- ZrFe$_2$Si$_2$ (I4/mmm), -1.2% (001) biaxial strain: PBE mean atomic volume 14 A^3/atom
- Al6MoO12 (R-3): PET-OMat-S+D3(BJ) (machine-learned potential) mean atomic volume 9 A^3/atom
- Ag6CSe (P-6m2): PBEsol density of states N(E) averaged over approximately E$_F$ ± 0.2 eV 0.286 states/eV per atom
- Mn$_2$Sb (dimanganese antimonide) (P$\bar{6}$2m): PBE net spin moment 1.8 μB per atom [experiment: Mn2Sb (Cu2Sb (C38) type, P4/nmm): saturation moment per atom 0.624 μB (extrapolated to 0 K, magnetization)]
- ZnSiN$_2$ (zinc silicon nitride) (P3m1), pressure: 6 GPa: AM05 computed VBM–CBM gap 1.0 eV
- ordered Hf$_{0.5}$Ti$_{0.5}$S$_2$ (P$\bar{3}$m1), +2% (0001) biaxial strain: PBE computed minimum vertical band gap 0.225 eV
- TmMn5Ga7 (Imm2): PBE mean atomic volume 15 A^3/atom
- manganese aluminate spinel: r2SCAN computed VBM–CBM gap 3.1 eV
- NiLi (Pm$\bar{3}$m), fixed LiAu cell: PBE average nearest-neighbour interatomic distance 2.708 angstrom, mean bond length between the Ni site and its 8 nearest neighbours 2.708 angstrom
- C14 Mg$_2$Ca: PBEsol mean atomic volume 28 A^3/atom [experiment: volume 28.74 Å³/atom (293 K, diffraction)]
- alpha-PtO2 (P-3m1): r²SCAN+rVV10 lowest zone-center optical phonon frequency (negative if imaginary) 521.8 cm⁻¹
- Al$_2$ScYP$_4$ (R$\bar{3}$m): PET-OMAD-S (machine-learned potential) elastic modulus C$_{44}$ 55.53 GPa